r2SCAN+rVV10 predicts that rhombohedral Cs$_2$SrTe$_2$O$_6$ (No. 166) has a theoretical band gap of 3.94 eV. DFT (PBE) predicts that hexagonal SnCuLi (No. 194) has a density of 6.07 g/cm³, an energy above competing phases of 36 meV/atom, a cohesive energy of 2.99 eV/atom and a states at Fermi level of 0.28 per eV per atom. DFT (PBEsol) predicts that orthorhombic Ca$_3$LaB$_3$O$_9$ (No. 40) has a formation energy of -3.01 eV/atom. derived from G0W0@r2SCAN gives trigonal Ge$_2$As$_2$Te$_5$ (No. 164) a theoretical mismatch between the G0W0 gap and 0.8 eV of 0.31 eV. r2SCAN meta-GGA gives NiAs-type BeTe(11$\bar{2}$0) (No. 194) a surface energy of 0.05 J/m2. r2SCAN meta-GGA gives monoclinic Y$_2$OS$_2$ (No. 14) a static dielectric constant of 16.6. r2SCAN meta-GGA gives monoclinic V$_3$TaH$_4$ (No. 12) a highest vibration at Γ, without the longitudinal shift of 1598 cm⁻¹, a lowest optical vibration of 156 cm⁻¹ and a frequency of H in step with its own copies of 1383 cm⁻¹. r2SCAN meta-GGA gives tetragonal Al$_6$TcTi (No. 123) a formation energy of -0.44 eV/atom. r2SCAN meta-GGA gives MgPdIn (Pnma) a share of sunlight that a flat surface absorbs of 31 %, a plasmonic quality −ε1/ε2 at 633 nm of 0.61, a reflectance at 633 nm of 62 % and a transmittance of daylight through a film 10 nm thick of 27 %. r2SCAN meta-GGA gives tetragonal Ra$_2$LiNaF$_6$ (No. 123) a density of 6.83 g/cm³, an energy above competing phases of 25 meV/atom and a cohesive energy of 4.74 eV/atom. HSE06 hybrid DFT predicts that trigonal ZnMgSrP$_2$ (No. 156) has a theoretical band gap of 1.82 eV. HSE06 hybrid DFT gives tetragonal ordered Mg$_{0.6}$Zn$_{0.4}$O (No. 139) a theoretical band gap of 4.00 eV. r2SCAN meta-GGA predicts that half-Heusler CoTaSb has a formation energy of -0.08 eV/atom. r2SCAN meta-GGA gives orthorhombic Co$_2$Mg$_3$Ge$_3$ (No. 63) a volume of 16.0 Å³/atom. r2SCAN+rVV10 predicts that rhombohedral InPb$_3$Te$_4$ (No. 166) has a density of 7.86 g/cm³, a cohesive energy of 3.18 eV/atom and a states at Fermi level of 0.373 per eV per atom. HSE06 hybrid DFT predicts that rhombohedral NbSeCl (No. 160) has a theoretical least direct gap of 1.90 eV. r2SCAN meta-GGA gives LuP3O9 (C2221) a formation energy of -2.69 eV/atom. optB86b-vdW gives Na2AuP (Cmcm) a theoretical band gap of 0.33 eV. r2SCAN meta-GGA gives monoclinic AuNaO$_2$ (No. 12) a density of 7.77 g/cm³. In the lab, Sn3Ca (Pm-3m) shows a volume of 26.49 Å³/atom (diffraction) and a formation enthalpy of -180 kJ/mol. DFT-LDA predicts that cubic Sn$_3$Ca (No. 221) (compare: mixture) has a volume in LDA of 24.85 Å³ per atom and a formation energy in LDA of -0.478 eV per atom. HSE06 hybrid DFT predicts that orthorhombic Sn$_2$Rb$_2$S$_5$ (No. 63) has a theoretical band gap of 3.20 eV. HSE06 hybrid DFT predicts that rhombohedral LuLiO$_2$ (No. 166) has an electronic permittivity of 3.50, a lowest optical vibration at Γ of 44 cm⁻¹ and a highest vibration at Γ, with the longitudinal shift of 597 cm⁻¹. r2SCAN meta-GGA predicts that monoclinic CuCsC$_4$O$_4$ (No. 8) has a magnetic moment of 0.00 μB/atom. DD-r2SCANH with spin-orbit coupling predicts that Sr2AsCl (R-3m) has an excess of the least direct gap over the band gap by DD-r2SCANH of 0.00 eV.